compound, symmetry, case, functional, remark, result, lab value
Sc2Al2C3, R-3m, -, r2SCAN meta-GGA, -, net magnetic moment μ 0.00 μ_B/atom, -
triclinic Zr10ON10, "P1, no. 1", -, r2SCAN meta-GGA, -, shear modulus 144 GPa; modulus of elasticity in tension 357 GPa, -
tetragonal LiInI2(112), "I-42d, no. 122", -, r²SCAN+rVV10, perhaps lowered by a distortion, γ_surf 0.19 J/m2, -
Nd2Ru5B4, Fmmm, (010) surface, r2SCAN meta-GGA, -, WF 2.73 eV, -
Co3ZnN, Pm-3m, no spin, r2SCAN meta-GGA, -, heat of formation 0.07 eV/atom, -
tetragonal Na2Zn11S12, "P-4m2, no. 115", -, r2SCAN meta-GGA, -, volumetric mass density 3.92 g/cm^3; ΔE vs. competing phases 15 meV atom⁻¹; cohesive energy (E_coh) 3.16 eV/atom, -
monoclinic SrSnTe2(001), "Pm, no. 6", -, r2SCAN meta-GGA, may be polar, γ_surf 0.30 J/m2, -
trigonal Li13InNb14O28, "P-3, no. 147", -, r2SCAN meta-GGA, -, volumetric mass density 5.82 g/cm^3; ΔE vs. competing phases 78 meV atom⁻¹; cohesive energy (E_coh) 5.93 eV/atom, -
hexagonal BaTm2O4, "P-6, no. 174", -, r2SCAN meta-GGA, -, volumetric mass density 8.55 g/cm^3; ΔE vs. competing phases 48 meV atom⁻¹, -
trigonal strontium monoxide (SrO), "P-3m1, no. 164", -, r2SCAN meta-GGA, -, cell volume per atom 17.1 Å³ per atom, "SrO (Fm-3m): volume 17.19 Å³/atom (298 K, diffraction)"
orthorhombic Ru7IrB16, "Imm2, no. 44", -, "a learned potential, harmonic, on a structure that the potential relaxed and DFT didn't", -, "lowest Γ-point optical phonon frequency from a machine-learned potential (negative if imaginary) 106 cm⁻¹; highest Γ-point phonon frequency without LO-TO splitting (machine-learning potential) 823 cm⁻¹; MLIP-predicted frequency of the softest cell-doubling mode (negative for an unstable mode) 77 cm⁻¹; largest imaginary phonon frequency from a machine-learning potential (given as negative, 0 if none) 0 cm⁻¹; maximum phonon frequency (machine-learning potential) 829 cm⁻¹; first moment of the normalised phonon DOS from a machine-learned potential 471 cm⁻¹", -
monoclinic Mg10Ni3O16(001), "C2/m, no. 12", no spin, r2SCAN meta-GGA, -, γ_surf 1.11 J/m2, -